| crystal | space group | system | method | mean atomic volume [Å³/atom] | lab value |
|---|---|---|---|---|---|
| Rb3MnCl5 | I4/mcm, #140 | - | PET-OMat-S (machine-learned potential) | 33.0 | - |
| Ga5Al2As4Bi3 | R3m, #160 | - | PET-OMAD-S (machine-learned potential) | 26.4 | - |
| Pb2CdBeSe4 | P3m1 | - | r²SCAN+rVV10 | 29.1 | - |
| MnIrPt6 | I4/mmm | +1.2% biaxial strain in the (001) plane | GGA-PBEsol | 14.8 | - |
| Sr6IrO | P-31m, #162 | - | vdW-DF2 | 39.6 | - |
| Mg2AgAuO4 | Cmmm, #65 | - | MACE-MPA-0 (machine-learned potential) | 12.3 | - |
| CuInSn | Fmm2, #42 | - | r²SCAN | 21.4 | - |
| AlB2-type hafnium diboride | P6/mmm, #191 | +2% uniaxial strain parallel to [1-100] | GGA-PBEsol | 9.9 | unstrained HfB2 (P6/mmm): volume 9.90 Å³/atom (diffraction) |
| TiRh2Al5 | Cm, #8 | - | GGA-PBEsol | 14.7 | - |
| Mo3Ir2Ni | P-6m2, #187 | - | PET-OMat-S (machine-learned potential) | 14.5 | - |
| CuAl8 | I4/mmm | +2% biaxial strain in the (001) plane | HSE | 16.1 | - |
| Fe5Si | P-3m1, #164 | +0.5% biaxial strain parallel to (0001) | GGA-PBEsol | 10.8 | - |
| Pt4Pd5 | I4/mmm | at 2 GPa | GGA-PBEsol | 14.8 | - |
| RhCoAl2 | Pm-3m, #221 | - | GGA-PBEsol | 12.2 | - |
| LuSe2 | Pmmn, #59 | -1.5% uniaxial strain parallel to [100] | PET-OMat-S (machine-learned potential) | 22.0 | - |
| C14H4S12 | P-1, #2 | +1.2% biaxial strain parallel to (010) | r²SCAN+D3(BJ)-ATM | 15.6 | unstrained C14H4S12 (P-1): volume 15.67 Å³/atom (292 K, diffraction) |